Formula, Symmetry, Method, Remark, Formation energy [eV per atom], measured
vacancy-ordered double perovskite cesium tellurium iodide, -, revTPSS, -, -0.87, -
terbium diboride, P6/mmm, GGA-PBE, -, -0.53, -
cuprostibite (dicopper antimonide), -, revPBE, -, 0.03, formation enthalpy = -12.6 kJ/mol (γ)
sodium bromate, P213, vdW-DF3-opt2, -, -0.68, "formation enthalpy = -334.1 kJ/mol, or -0.6925 eV/atom (298.15 K, National Bureau of Standards evaluation of thermochemical measurements)"
IrS2, Pnma, LDA, -, -0.56, formation enthalpy = -138 kJ/mol
C14 HfAl2, P63/mmc, r2SCAN+D3, -, -0.52, -
Na3Sn2ClF6, R-3c, PBE+D3, -, -2.42, -
K2Mn(SO4)2·2H2O, P-1, HSE06+D3, D3 may have made this false, -1.67, K2Mn(SO4)2(H2O)2 (phase not stated): formation enthalpy = -743.7 kcal/mol (298 K)
vulcanite copper monotelluride, -, AM05, -, -0.06, "formation enthalpy = -23.19 kJ/mol (powder, 298 K, high-speed emf)"
Sc5Sn3, P63/mcm, BLYP, -, -0.58, -
Pd2Ga, Pnma, "PET-OMat (a learned potential that was trained on PBE), at its own relaxed structure and not DFT's", -, -0.64, "formation enthalpy = -193.2 kJ/mol (powder, direct synthesis calorimetry)"
lanthanum sulfide, Pnma, r2SCAN+D3, -, -2.55, formation enthalpy = -1287 kJ/mol (orthorhombic)
weissbergite (TlSbS2), P-1, RPBE, -, -0.36, -
LaPd2As2, I4/mmm, PBE0, -, -1.11, -
cobalt carbonate, R-3c, GGA-PBE, -, -1.09, formation enthalpy = -713 kJ/mol (298 K)
platinum diarsenide, Pa-3, vdW-DF2, -, -0.37, "formation enthalpy = -175.7 kJ/mol (powder, 298 K, torsion effusion decomposition pressures)"